First-principles data

We ran HSE06 hybrid DFT on BaBi2Nb2O9 (I4/mmm) and found that its enthalpy of formation is -2.3 eV per atom.

When HfFeRu2 (Fm-3m) is calculated with r2SCAN meta-GGA, the enthalpy of formation is -0.3 eV per atom.

We ran r2SCAN meta-GGA on SrLaMgRuO6 (Pc) and found that its enthalpy of formation is -2.7 eV per atom.

When Sr2Ni5O12 (P-1) (treated as non-magnetic) is calculated with r2SCAN+rVV10, the enthalpy of formation is -1.4 eV per atom.

We ran GGA-PBE on Zr3B2N2 (R-3m) and found that its enthalpy of formation is -1.4 eV per atom.

When CsTlWO4 (Pnma) is calculated with HSEsol, the enthalpy of formation is -1.9 eV per atom.

In experiments on LuOCl (R-3m), the formation enthalpy is -976.9 kJ/mol (powder, average of published experimental values). We ran r2SCAN+rVV10 on LuOCl (P4/nmm) and found that its enthalpy of formation is -3.4 eV per atom.

When KAuO2 (Pmmm) is calculated with r2SCAN meta-GGA, the enthalpy of formation is -0.9 eV per atom.

Measurements on YP (Fm-3m) find a formation enthalpy of -73.7 kcal/mol (NaCl type). We ran GGA-PBE on NaCl-type YP and found that its enthalpy of formation is -1.7 eV per atom.

When LuMg2In (P4/mmm) is calculated with r2SCAN meta-GGA, the enthalpy of formation is -0.3 eV per atom.

We ran r2SCAN meta-GGA on KC8Br (Pmmm) and found that its enthalpy of formation is -0.4 eV per atom.

As measured, Cu3AsS4 (Pmn21) has a formation enthalpy of -172.2 kJ/mol (powder, 298 K, EMF). When enargite Cu3AsS4 is calculated with r2SCAN meta-GGA, the enthalpy of formation is -0.3 eV per atom.

We ran r2SCAN+rVV10 on LaSbN2 (P2_12_12_1) and found that its enthalpy of formation is -0.7 eV per atom.

When GeSiH6Br2 (Pmc2_1) is calculated with r2SCAN+D4, the enthalpy of formation is -0.2 eV per atom.

We ran r2SCAN meta-GGA on Lu2MnSi4 (Amm2) and found that its enthalpy of formation is -0.5 eV per atom.

We ran r2SCAN meta-GGA on Bi2CuO4 (P2_1/c) and found that its enthalpy of formation is -1.1 eV per atom.

When Cs3Ag3P2 (R-3m) is calculated with GGA-PBE, the enthalpy of formation is -0.3 eV per atom.

When Be3ScN3 (P6_3/mmc) is calculated with r2SCAN meta-GGA, the enthalpy of formation is -1.4 eV per atom.

Measurements on LiCoO2 (R-3m) find a formation enthalpy of -679.6 kJ/mol, or -1.761 eV/atom (powder, 300 K). When spinel-like LiCoO2 is calculated with GGA-PBE, the enthalpy of formation is -1.5 eV per atom.

We ran r2SCAN+rVV10 on ZrBrCl (P2_1/m) and found that its enthalpy of formation is -1.7 eV per atom.

We ran r2SCAN meta-GGA on SrLuAlO4 (C2/m) and found that its enthalpy of formation is -3.4 eV per atom.

We ran r2SCAN meta-GGA on MnFe2Co2 (R-3m) and found that its enthalpy of formation is -0.1 eV per atom.

When MnSeO4 (Cmcm) is calculated with r2SCAN+U+rVV10, the enthalpy of formation is -1.3 eV per atom.

When Ni2HgBi2Sb (P6_3/mmc) (treated as non-magnetic) is calculated with r2SCAN meta-GGA, the enthalpy of formation is 0.0 eV per atom.

When Lu2Ni8Be9 (R-3m) is calculated with r2SCAN meta-GGA, the enthalpy of formation is -0.3 eV per atom.

We ran r2SCAN meta-GGA on tetradymite-type Hf2PTe2 (R-3m) and found that its enthalpy of formation is -1.2 eV per atom.

We ran r2SCAN meta-GGA on LuSbO4 (C2/c) and found that its enthalpy of formation is -2.6 eV per atom.

We ran r2SCAN+U on Mg5Ni2O8 (Immm) and found that its enthalpy of formation is -2.4 eV per atom.

We ran r2SCAN meta-GGA on Ag2NiVS4 (P-42c) and found that its enthalpy of formation is -0.5 eV per atom.

We ran GGA-PBE on La2NiTiO6 (P2_1/c) and found that its enthalpy of formation is -2.8 eV per atom.

We ran r2SCAN meta-GGA on Ca3Sc2C7 (I4/mmm) and found that its enthalpy of formation is -0.2 eV per atom.

When La2O(CN2)2 (Pm) is calculated with r2SCAN meta-GGA, the enthalpy of formation is -1.4 eV per atom.